| compound | space group | functional | result | experimental value |
|---|---|---|---|---|
| LaNi4Zn2 | I4/mmm | AM05 | mean density of states in a window of roughly ±0.2 eV centred on E<sub>F</sub> 0.741 states/eV per atom | - |
| V<sub>2</sub>PdSi<sub>2</sub> | Immm | r2SCAN+SOC | mean density of states in a window of roughly ±0.2 eV centred on E<sub>F</sub> 0.583 states/eV per atom | - |
| Os<sub>2</sub>B<sub>3</sub> | P6<sub>3</sub>/mmc | SCAN | mean density of states in a window of roughly ±0.2 eV centred on E<sub>F</sub> 0.147 states/eV per atom | - |
| FeGa<sub>2</sub>Si | P6<sub>3</sub>/mmc | DFT-r2SCAN | mean density of states in a window of roughly ±0.2 eV centred on E<sub>F</sub> 0.364 states/eV per atom | - |
| lutetium nickel borocarbide | I4/mmm | DFT-PBEsol | mean density of states in a window of roughly ±0.2 eV centred on E<sub>F</sub> 0.510 states/eV per atom; isotropically averaged Drude plasma energy 4.661 eV; ħω_p,ab 4.706 eV; intraband plasma frequency ω<sub>p</sub> (E ∥ c) 4.569 eV; ρ × λ (directional average) 9.978 10⁻¹⁶ Ω m²; (ρλ)_ab 10.02 10⁻¹⁶ Ω m² | plasma energy 4 eV (quoted from Bommeli et al. 1997), plasma energy 3.3 eV (in the basal plane, infrared reflectance) |
| VSSe | P6<sub>3</sub>mc | rVV10 | mean density of states in a window of roughly ±0.2 eV centred on E<sub>F</sub> 0.505 states/eV per atom; degree of spin polarisation around E<sub>F</sub> 1.55 %; maximum local spin moment 0.765 μB | - |
| γ′-trinickel aluminide | - | AM05 | mean density of states in a window of roughly ±0.2 eV centred on E<sub>F</sub> 0.968 states/eV per atom; ⟨v<sub>F</sub>⟩ 2.303 10⁵ m/s; degree of spin polarisation around E<sub>F</sub> -33.00 %; maximum local spin moment 0.225 μB | ordered moment 0.075 μB (cubic Cu3Au type (L1_2), for Ni, magnetisation) |
| delafossite PdCoO<sub>2</sub> | R-3m | DFT-HSE06 | mean density of states in a window of roughly ±0.2 eV centred on E<sub>F</sub> 0.076 states/eV per atom | - |